1. GeMg₂N₄Si [#7]: r2SCAN computed bandgap 4.05 eV
2. protoenstatite (MgO₃Si): DD-r2SCANH computed bandgap 8.93 eV [experiment: MgO3Si (enstatite, Pbca): band gap 8.8 eV (300 K, normal-incidence specular reflectance)]
3. AlLiS₂ [#122]: HSE06 computed bandgap 4.59 eV
4. Ag₂Ga₂STe₃ [#5]: HSEsol computed bandgap 1.37 eV
5. In₂O₆Te [#150]: DD-r2SCANH with spin-orbit coupling computed bandgap 4.36 eV
6. Ba₂O₈Sn₃ [#186]: HSE06 computed bandgap 3.53 eV
7. O₇Sn₂Sr₃ [#63]: r2SCANh computed bandgap 4.09 eV
8. Ca₂O₁₇P₆ [#4]: r2SCAN computed bandgap 6.37 eV
9. spinel ZnIn2O4 [Fd-3m]: r2SCANh computed bandgap 2.81 eV
10. CrMg₂S₈Sc₃ [#166]: HSE06 computed bandgap 2.60 eV
11. C₂CaO₄ [#53]: r2SCAN computed bandgap 3.59 eV
12. GaRhSc₂ [#123]: r2SCAN computed bandgap 0.00 eV
13. AgZn2InTe4 [I-42m]: r2SCANh computed bandgap 1.58 eV
14. BaCaPb [#62]: HSE06 computed bandgap 0.60 eV
15. O₄SnZr [#13]: HSE06 computed bandgap 5.30 eV
16. AlInSb₂ [#115]: DD-RSH-CAM with spin-orbit coupling computed bandgap 1.02 eV
17. HfZrS2 [R-3m]: r2SCAN+rVV10 computed bandgap 0.00 eV
18. MgAl10O16 [Cm]: DD-RSH-CAM computed bandgap 7.31 eV
19. cubic NTa: r2SCAN+rVV10 computed bandgap 0.00 eV [experiment: band gap 0 eV (NaCl type, a metal, no gap)]
20. CoSn [P6/mmm]: PBEsol computed bandgap 0.00 eV [experiment: band gap 0 eV (metallic, no gap)]
21. Ga₄SSe₃ [#186]: DD-r2SCANH with spin-orbit coupling computed bandgap 2.34 eV
22. double perovskite CuO₆Sr₂Te: HSE06 computed bandgap 3.53 eV
23. TaW₂ [#69]: r2SCAN+rVV10 computed bandgap 0.00 eV
24. GeLi₂O₄Zn [#7]: r2SCAN+rVV10 computed bandgap 3.82 eV
25. Hf₂O₅Se₂Y₂ [#139]: DD-RSH-CAM with spin-orbit coupling computed bandgap 3.44 eV
26. CdO₄Zn₃ [#156]: r2SCANh computed bandgap 1.41 eV [experiment: CdO4Zn3 (alloy, P63mc): band gap 2.46 eV (film, near-band-edge luminescence)]
27. Br₅Cs₂Sb [#107]: r2SCAN+rVV10 computed bandgap 2.73 eV
28. La3SnS6 [Cm]: an optimally tuned hybrid with spin-orbit coupling computed bandgap 1.40 eV
29. Cu₂FeGeS₄ [#121]: HSE06 computed bandgap 1.94 eV
30. As₄GeHgIn₂ [#121]: HSE06 computed bandgap 0.00 eV
31. Sc₂SiTe [#141]: HSE06 computed bandgap 0.00 eV
32. GeO₈Ti₃ [#65]: DD-RSH-CAM with spin-orbit coupling computed bandgap 3.90 eV